Calculated properties

PET-OMAD-S (machine-learned potential) gives monoclinic Hf$_3$Ta$_3$BC$_5$ (Cm) a compression modulus of 257 GPa. PBE gives trigonal NiCu$_2$Al (P3m1) a compression modulus of 135 GPa. Measurements on Mg (hcp, P63/mmc) find a bulk modulus of 35.5 GPa (from elastic constants). PET-MAD-S 1.6 (machine-learned potential) gives body-centered cubic magnesium metal a compression modulus of 37 GPa. PET-MAD-S 1.6 (machine-learned potential) gives hexagonal YAuZn$_4$ (P6/mmm) a compression modulus of 88 GPa. Experiment gives C (diamond, Fd-3m) a bulk modulus of 440 GPa. WC gives lonsdaleite (carbon) (P6$_3$/mmc) a compression modulus of 429 GPa. MACE-MPA-0 (machine-learned potential) gives rhombohedral Al$_2$PAs (R-3m) a compression modulus of 93 GPa. PBEsol predicts that monoclinic AlGaAs$_2$ (Cm) has a compression modulus of 72 GPa. SevenNet-l3i5 (machine-learned potential) gives monoclinic Cd$_3$HgTeS$_3$ (Cm) a compression modulus of 47 GPa. LDA gives tetragonal ZnCdTe$_2$ (P-4m2) a compression modulus of 50 GPa. PET-OMat-S (machine-learned potential) gives trigonal NbVN$_2$ (P3m1) a compression modulus of 216 GPa. MACE-MPA-0 (machine-learned potential) gives Ca2ZnCdO4 (P-42m) a compression modulus of 80 GPa. PBE+D3(BJ) gives Hf3ZrP4I4 (P3m1) a compression modulus of 33 GPa. SevenNet-0 (machine-learned potential) gives ScIn2Al3Mg3O12 (Cm) a compression modulus of 154 GPa. MACE-MPA-0 (machine-learned potential) predicts that rhombohedral Mg$_2$In$_3$AlO$_8$ (R-3m) has a compression modulus of 140 GPa. PET-MAD-S 1.6 (machine-learned potential) gives orthorhombic HfTaNbC$_3$ (Imm2) a compression modulus of 257 GPa. Measurements on CdTe (F-43m) find a bulk modulus of 42 GPa (cubic ZnS type, mean cation polyhedral modulus, equals crystal's by symmetry). LDA gives zinc-blende CdTe (F-43m) a compression modulus of 46 GPa. Measurements on ScAlO3 (orthorhombic perovskite, Pnma) find a bulk modulus of 232 GPa (298 K). MACE-MPA-0 (machine-learned potential) predicts that rhombohedral scandium aluminate (ScAlO$_3$) (R32) has a compression modulus of 190 GPa. GFN1-xTB (tight binding) predicts that triclinic In$_2$Ga$_3$AlAsP$_5$ (P1) has a compression modulus of 70 GPa. vdW-DF-cx gives cubic Sc$_3$CdC (Pm-3m) a compression modulus of 100 GPa. Experimentally, AlN (Fm-3m) has a bulk modulus of 295 GPa (powder, diamond anvil cell equation of state). r2SCAN gives cubic aluminum nitride (AlN) (Fm-3m) a compression modulus of 279 GPa. PBE gives MgCd3Se2Te2 (P3m1) a compression modulus of 39 GPa. PET-OMAD-S (machine-learned potential) predicts that monoclinic InGaS$_3$ (C2/m) has a compression modulus of 61 GPa. PBEsol gives CuGaAl (F-43m) a compression modulus of 100 GPa. PBE gives cubic Li$_4$Zn$_4$As$_3$P (P-43m) a compression modulus of 56 GPa. PET-MAD-S 1.6 (machine-learned potential) predicts that cubic Sn$_3$SiGe$_4$ (P-43m) has a compression modulus of 55 GPa. When GaN (wurtzite, P63mc) is measured, the bulk modulus is 204 GPa. SevenNet-l3i5+D3(BJ) (machine-learned potential) predicts that zinc-blende gallium(III) nitride (F-43m) has a compression modulus of 178 GPa. PET-OMAD-S (machine-learned potential) gives Ta2WMo2 (Fmmm) a compression modulus of 229 GPa. Experimentally, GaP (F-43m) has a bulk modulus of 88.7 GPa. PBE+D3(BJ) gives zinc-blende gallium(III) phosphide (F-43m) a compression modulus of 86 GPa. r2SCAN+D4 predicts that InGaAl2S6 (R3) has a compression modulus of 99 GPa. SevenNet-0 (machine-learned potential) gives tetragonal TlBiF$_4$ (P-42$_1$m) a compression modulus of 32 GPa. r2SCAN+rVV10 predicts that cubic In$_4$AsP$_3$ (P-43m) has a compression modulus of 67 GPa. PBE gives cubic Ca$_3$CO (Pm-3m) a compression modulus of 64 GPa.